DFT results

We ran PBE on TaNbAsP [Imm2, #44] and found that its volume per atom is 16.8 Å³ per atom.

When Al4NiAg3 [R-3m, #166] is calculated with PBE, the volume per atom is 15.7 Å³ per atom.

We ran SevenNet-0 (machine-learned potential) on zirconium trialuminide [Fmmm, #69] and found that its volume per atom is 17.5 Å³ per atom. As measured, ZrAl3 (I4/mmm) has a volume of 17.34 Å³/atom (diffraction).

When OsRuAl4 [C2/m, #12] is calculated with PBEsol, the volume per atom is 13.7 Å³ per atom.

When cobalt distannide [I4/mcm, #140] is calculated with r²SCAN+rVV10, the volume per atom is 17.8 Å³ per atom. When CoSn2 (I4/mcm) is measured, the volume is 18.42 Å³/atom (diffraction).

When InGa2Al3P2N4 [Cm, #8] is calculated with PBEsol, the volume per atom is 14.4 Å³ per atom.

When wolframite-type ScTaO4 [P2/c] is calculated with SevenNet-0 (machine-learned potential), the volume per atom is 12.0 Å³ per atom.

When Hg2CdTe3 [C2, #5] is calculated with PBEsol, the volume per atom is 30.1 Å³ per atom.

When ilmenite CdSnO3 [R-3] is calculated with PBEsol, the volume per atom is 13.1 Å³ per atom.

When FePtPd [P1, #1] is calculated with EAM (force field), the volume per atom is 13.5 Å³ per atom.

When sodium hexafluorobismuthate [Fm-3m, #225] is calculated with PBEsol, the volume per atom is 19.9 Å³ per atom. In experiments on NaBiF6 (R-3), the volume is 16.36 Å³/atom (diffraction).

When Cu3VSeS3 [R3m, #160] is calculated with PET-OMat-S (machine-learned potential), the volume per atom is 20.4 Å³ per atom.

When Mg3SeO6 [R-3] is calculated with PBEsol, the volume per atom is 10.3 Å³ per atom.

When diamond cubic silicon is calculated with GFN1-xTB (tight binding), the volume per atom is 22.0 Å³ per atom. In the lab, it shows a volume of 20.02 Å³/atom (298 K, diffraction).

We ran MACE-MPA-0 (machine-learned potential) on Hf2ZrTiO8 [I-42m, #121] and found that its volume per atom is 11.2 Å³ per atom.

We ran PBEsol on disilicon carbide [Fd-3m, #227] and found that its volume per atom is 10.9 Å³ per atom.

When In3GaO6 [R3] is calculated with MACE-MPA-0+D3(BJ) (machine-learned potential), the volume per atom is 12.1 Å³ per atom.

We ran PET-MAD-S 1.6 (machine-learned potential) on zinc-blende gallium nitride [F-43m, #216] and found that its volume per atom is 11.4 Å³ per atom. Measurements on GaN (P63mc) find a volume of 11.52 Å³/atom (diffraction).

We ran PBEsol on InGa2Al3As6 [P1] and found that its volume per atom is 23.7 Å³ per atom.

When Ge5C3 [P-43m, #215] is calculated with PW91, the volume per atom is 15.1 Å³ per atom.

We ran MACE-MPA-0 (machine-learned potential) on Hf3As2S3 [P-62m, #189] and found that its volume per atom is 20.1 Å³ per atom.

We ran r2SCAN on manganese selenate [Cmcm, #63] and found that its volume per atom is 13.1 Å³ per atom. In experiments on MnSeO4 (Pnma), the volume is 13.39 Å³/atom (diffraction).

When beta-TaNO [P21/c, #14] is calculated with PET-OMat-S+D3(BJ) (machine-learned potential), the volume per atom is 10.7 Å³ per atom. When TaNO (P21/c) is measured, the volume is 10.66 Å³/atom (diffraction).

We ran MACE-MPA-0+D3(BJ) (machine-learned potential) on AlB5N6 [P31m] and found that its volume per atom is 6.4 Å³ per atom.